DFT results

- PbCl2-type BaBr2: RPBE cell length a 8.532 angstrom, lattice parameter b 5.276 angstrom, cell parameter along the c axis 10.440 angstrom; vs experiment: a = 8.276, b = 4.956, c = 9.919 Å (quoted from Brackett et al., on the paper's own axes)
- EuKSiS4 (P2_1): r2SCANh cell length a 6.539 angstrom, lattice parameter b 6.702 angstrom, cell parameter along the c axis 8.591 angstrom, unit-cell angle β 107.25 deg
- A15 SnV3: HSE06+D3 cell length a 4.973 angstrom; vs experiment: a = 4.96 Å (X-ray diffraction)
- tetragonal YPO4: r2SCAN cell length a 6.900 angstrom, cell parameter along the c axis 6.028 angstrom; vs experiment: a = 6.885, c = 5.982 Å
- L12 Mn3Ir (Pm-3m): r2SCAN0 cell length a 3.925 angstrom; vs experiment: a = 3.78 Å (L12 (AuCu3 type))
- famatinite-type Cu3SbSe4: SCAN cell length a 5.656 angstrom, cell parameter along the c axis 11.251 angstrom; vs experiment: a = 5.654, c = 11.256 Å (tetragonal)
- B2 AuTm: LAK cell length a 3.576 angstrom; vs experiment: a = 3.516 Å (CsCl type, 298 K)
- Bi2O2Se (I4/mmm): LAK cell length a 3.954 angstrom, cell parameter along the c axis 12.610 angstrom; vs experiment: a = 3.88, c = 12.16 Å (tetragonal layered)
- orthorhombic PtSi: rev-vdW-DF2 cell length a 5.654 angstrom, lattice parameter b 3.622 angstrom, cell parameter along the c axis 5.963 angstrom; vs experiment: a = 5.595, b = 3.603, c = 5.932 Å (diffraction, on the paper's own axes)
- zircon-type LuVO4 (I41/amd): PBE0 cell length a 7.035 angstrom, cell parameter along the c axis 6.209 angstrom; vs experiment: a = 7.024, c = 6.232 Å (zircon type)
- BaCuB2O5 (C2): HSE06+D3 cell length a 6.452 angstrom, lattice parameter b 9.124 angstrom, cell parameter along the c axis 3.932 angstrom, unit-cell angle β 96.26 deg; vs experiment: a = 6.485, b = 9.165, c = 3.971 Å (on the paper's own axes)
- Sn4Ni3 (C2/m): PBE+D3 cell length a 12.152 angstrom, lattice parameter b 4.048 angstrom, cell parameter along the c axis 5.216 angstrom, unit-cell angle β 105.29 deg; vs experiment: a = 12.214, b = 4.06, c = 5.219 Å (diffraction, on the paper's own axes)